r²SCAN+rVV10 run on BeZn7S5Se3 (space group P3m1) finished: formation enthalpy = -0.96 eV/atom
DFT (PBEsol) run on cubic Fe-Ni-Ga compound Fe2NiGa (space group F-43m) finished: total magnetic moment per atom = 1.19 μB per atom; vs measured: saturation moment per atom = 1.222 μB (inverse Heusler, Hg2CuTi type, SQUID magnetometry)